Task: estimate the DFT (r2SCAN) result for TiWC (#160).
Answer: volume 12.6 Å³/atom

Experiment gives unstrained CdS (F-43m) a volume of 24.81 Å³/atom (diffraction).
Task: estimate the revTPSS result for cubic cadmium sulfide (#216) ((001) plane strained biaxially by -2.4%).
Answer: volume 25.4 Å³/atom

Q: What does MACE-MPA-0 (machine-learned potential) give for NaNSiO (#160)?
A: The volume is 17.6 Å³/atom.

As measured, unstrained Li2Se (Fm-3m) has a volume of 18.05 Å³/atom (diffraction).
Q: What does DFT (PBEsol) give for antifluorite lithium selenide (#225) (uniaxial [111] strain of +1%)?
A: The volume is 17.7 Å³/atom.